Simulation summary

BF5Mg [C2/c] was studied in a hybrid's calculation of manganese's light (HSE06 ΔSCF on r²SCAN+U's structure, scaled to measurement), where its Eem(Mn²⁺) equals 2.073 eV.
Within a hybrid's calculation of manganese's light (HSE06 ΔSCF on r²SCAN+U's structure, scaled to measurement), BeGe2N4Zn [Pc] is found to have an Eem(Mn²⁺) of 1.994 eV.